DFT results

Task: estimate the r2SCAN result for orthorhombic BaO3Pb ([100] axis strained by +1%, remaining dimensions unchanged).
Answer: mean nearest-neighbour (NN) spacing 2.283 Å, shortest Pb nearest-neighbour distance 2.176 Å and maximum distance from Pb to its first-shell neighbors 2.187 Å

Task: estimate the SevenNet-l3i5 (machine-learned potential) result for Ba2Nb3O9Sr [P4/mmm].
Answer: ΔH_f -2.76 eV/atom

Q: What does rev-vdW-DF2 give for OSeW [P-6m2] ([0001] axis strained by -4.5%, remaining dimensions unchanged)?
A: The strain energy E_s is 6.844 meV per atom and the axial stress under uniaxial loading (tensile positive) is -3.237 GPa.

Task: estimate the r2SCAN result for CuSScTe [Pmm2] (remark: without LO-TO splitting).
Answer: highest Γ-point phonon frequency 379 1/cm

Task: estimate the PBE result for As3GaIn2 [P3m1] (lattice fixed to that of In2GaP3).
Answer: incompressibility 86 GPa

Task: estimate the r2SCAN result for ordered Hf0.25Ti0.75Si [Pm] (under biaxial strain of +2% in the (001) plane, other dimensions fixed).
Answer: density of states within about 0.2 eV of the Fermi energy 0.280 states/eV per atom and direction-averaged in-plane stress σ_ip (positive for tension) 6.993 GPa

Task: estimate the PET-OMAD-S+D3(BJ) (machine-learned potential) result for Ga2HgS4 [P-42m].
Answer: C44 28.30 GPa, ν_VRH 0.298, polycrystalline longitudinal elastic wave velocity v_l 3.984 km/s, S-wave velocity of the polycrystalline material 2.138 km/s and Debye characteristic temperature from elastic data 256.3 K

Q: What does r2SCAN give for B2FeNi [Amm2] (ε_[010] = +2%, uniaxial)?
A: The density of states within about 0.2 eV of the Fermi energy is 0.262 states/eV per atom, the mean carrier speed at the Fermi energy is 4.572 10⁵ m/s, the spin polarisation near the Fermi level is 16.54 % and the maximum atom-resolved spin moment is 1.509 Bohr magnetons.

Q: What does PBEsol give for BaFNSr [R3m]?
A: The V/N is 20.6 Å³/atom.

Q: What does PBE give for IrNiRu2 [Pmm2]?
A: The V/N is 13.4 Å³/atom.

Task: estimate the PBE+D3(BJ) result for ordered Hg0.25Mg0.75S [P3m1].
Answer: conduction-band effective mass 0.21 m0

Task: estimate the r2SCAN result for NbRu3O8 [Cmmm] (at 2 GPa).
Answer: density of states within about 0.4 eV of the Fermi energy 0.493 states/eV per atom

Task: estimate the HSE06@PBE result for B2I8Zn [P-3m1].
Answer: calculated minimum direct band gap 1.107 eV

Task: estimate the r2SCAN result for ordered In0.5Ga0.5N [R3m].
Answer: harmonic average of the effective mass of holes over crystal directions 0.189 m0

Q: What does r2SCAN+rVV10 give for Ni3Pd4 [R-3m] ((0001) biaxial strain, ε = +3%)?
A: The density of states within about 0.2 eV of the Fermi energy is 0.893 states/eV per atom, the spin polarisation near the Fermi level is -68.73 % and the maximum atom-resolved spin moment is 1.147 Bohr magnetons.

Task: estimate the PBE+D3(BJ) result for a two-dimensional structure of CuO2Sn (uniaxially strained in-plane by +2.4%, normal to a shortest lattice vector) (remark: doubtful).
Answer: work function 5.12 eV

Task: estimate the r2SCAN result for C2PtRb2 [P-3m1].
Answer: V/N 26.3 Å³/atom
Experimentally, C2PtRb2 (P-3m1) has a volume of 26.08 Å³/atom (diffraction).

Q: What does r2SCAN+rVV10+SOC give for ordered HfSe0.75S1.25 [Cm] (Cm chemical order, 50% hetero-pairs) (remark: doubtful: it includes the strain energy of another functional's geometry)?
A: The energy relative to the Cm ordering with 58% unlike pairs is -0.709 meV per atom.

Task: estimate the PET-OMat-S (machine-learned potential) result for ScGaAl2N4 [P3m1].
Answer: incompressibility 167 GPa

Task: estimate the PBEsol result for ordered SrHf0.5Ti0.5O3 [Pmm2] (remark: doubtful).
Answer: c 4.079 Å and mean distance d_avg of the 6 nearest atoms from the Hf site 2.044 Å

Q: What does PBE+D3(BJ) give for PtS2 [P-3m1] ((0001) biaxial strain, ε = -1%) (remark: doubtful: the gap is so narrow that the bands may be crossed or inverted)?
A: The calculated energy band gap is 0.12 eV.
When unstrained PtS2 (P-3m1) is measured, the band gap is 0.95 eV.

Q: What does PBEsol give for O5TaV [Pm] (3 GPa)?
A: The harmonic average of the effective mass of holes over crystal directions is 1.881 m0.

Q: What does PBE give for CoGeHo [Pnma]?
A: The V/N is 17.3 Å³/atom.

Task: estimate the PBEsol result for ordered Sn0.25Ge0.75 [P3m1] ((0001) biaxial strain, ε = -0.8%).
Answer: out-of-plane strain normal to (0001) 0.316 %